DFT results

When fcc platinum is calculated with DFT (PBEsol), the elastic constant C44 is 81.07 GPa. Experiment gives it a C44 of 76.5 GPa (fcc).
We ran DFT (PBE) on CsPbClI₂ [Pmmm, #47] and found that its transverse speed of sound in a polycrystal is 0.928 km/s and its elastic Debye temperature is 87.27 K.
When a sheet of BiSbTe₃ is calculated with DFT (PBE), the lattice constant a is 4.358 Å, the mean distance to the nearest neighbour is 3.076 Å and the height between the outermost atoms is 7.490 Å.
When NiCoB2 [Pmn21] is calculated with PET-OMat-S (machine-learned potential), the shear modulus (Hill average) is 122.4 GPa and the Young's modulus (Hill average) is 320.1 GPa.
We ran DFT (PBEsol) on Sc₂InAlN₄ [R3̄m, #166] (remark: without LO-TO splitting) and found that its highest zone-center phonon frequency is 672 cm⁻¹.
When BSbO4 [I41/amd] is calculated with r2SCAN+D3(BJ) (remark: without LO-TO splitting), the highest zone-center phonon frequency is 984 cm⁻¹.
When orthorhombic tridymite (SiO2) [C2221] (+3% uniaxial strain along [010]) is calculated with DFT (PBEsol), the longest distance from Si to its first shell of neighbours is 1.621 Å and the mean transverse strain is -0.411 %.
We ran r2SCAN meta-GGA on a sheet of In₅GaTe₆ and found that its ionization potential is 5.60 eV.
When Ga₂Al₂SbAs₃ [Cm, #8] is calculated with HSE06@PBE, the calculated smallest direct gap is 1.196 eV.
When CuAu-I GaAlAs₂ (under uniaxial strain of -1.5% in the [100] direction) is calculated with HSE06@PBE, the calculated smallest direct gap is 1.941 eV.
We ran SevenNet-l3i5 (machine-learned potential) on SiGeAs2O [P21] (remark: doubtful: it relaxed to a cell whose proportions differ from the given one's by over 8%) and found that its formation energy is -0.52 eV per atom.
We ran DFT (PBE) on Pb₂STe [R3m, #160] and found that its volume is 41.2 Å³ per atom.
We ran DFT-LDA on chromium thiophosphate [C2/m, #12] and found that its mean electron effective mass is 1.26 electron masses.
When GdFeGe₂O₇ [Cmme, #67] is calculated with PBE+U, the largest spin moment on one atom is 6.850 μB.
We ran PBE+D3(BJ) on W₂Mo₂SeS₇ [Cm, #8] (under biaxial strain of +1% in the (100) plane) and found that its energy relative to the unstrained cell is 2.804 meV/atom and its mean in-plane stress, positive in tension is 2.728 GPa.
We ran PET-OMAD-S (machine-learned potential) on CuAu-ordered Ga2PAs [P-4m2] (-0.5% biaxial strain in the (001) plane) and found that its volume is 21.3 Å³ per atom.
When TaWSi₄ [Cmmm, #65] (under uniaxial strain of -2.25% in the [001] direction) is calculated with DFT (PBEsol), the lowest optical phonon at the zone centre (negative if imaginary) is 144.5 cm⁻¹.
When Ni₆SbTe₂ [I4mm, #107] is calculated with MACE-MPA-0 (machine-learned potential), the volume is 15.4 Å³ per atom.
When Ga₂AlNP₂ [P3m1, #156] is calculated with DFT (PBEsol), the volume is 17.2 Å³ per atom.
We ran DFT (PBE) on LaCo₂P₂ [I4/mmm, #139] (using the LaCo₂B₂ cell parameters) and found that its density of states within about 0.2 eV of the Fermi level is 0.777 states/eV per atom, its spin polarisation near the Fermi level is 20.06 %, its largest spin moment on one atom is 0.200 μB, its Drude plasma energy (mean over directions) is 4.205 eV, its Drude plasma energy (in the basal plane) is 4.188 eV and its Drude plasma energy (along c) is 4.239 eV. Measurements on unstrained LaCo2P2 (tetragonal ThCr2Si2-type, I4/mmm) find an ordered moment of 0.44 μB (for Co, neutron powder diffraction).
We ran CHGNet 0.3.0 (machine-learned potential) on a sheet of ScGe₂SbS₅ (uniaxial strain of +2% parallel to the shortest primitive vector) and found that its energy relative to the unstrained cell is -2.129 meV/atom and its uniaxial stress, positive in tension is 0.634 N/m.
We ran DFT (PBEsol) on inverse perovskite Ti₃InC and found that its density of states within about 0.2 eV of the Fermi level is 0.672 states/eV per atom, its shear modulus (Hill average) is 99.90 GPa, its Young's modulus (Hill average) is 247.8 GPa, its elastic constant C11 is 319.9 GPa, its elastic constant C12 is 78.51 GPa and its elastic constant C44 is 88.03 GPa.
We ran DFT (PBEsol) on Sr₂RuSnO₆ [P4/mbm, #127] and found that its net magnetic moment is 0.14 μB per atom.
We ran PET-OMat-S (machine-learned potential) on Mn3Pd [Pmm2] and found that its lowest optical phonon at the zone centre (negative if imaginary) is 108.9 cm⁻¹.